| Crystal | Space group | Method | Atomic volume [A^3/atom] | measured |
|---|---|---|---|---|
| cubic calcium titanium trioxide | - | optB88-vdW | 11.6 | CaTiO3 (Pnma): volume 11.18 Å³/atom (diffraction) |
| D024 HfPd3 | P63/mmc | optB86b-vdW | 15.7 | volume 15.57 Å³/atom (diffraction) |
| α-dicobalt silicate | - | PBE+U | 11.0 | volume 10.62 Å³/atom (diffraction) |
| Fe4CaSb12 | Im-3, cubic | DFT (LDA) | 21.4 | - |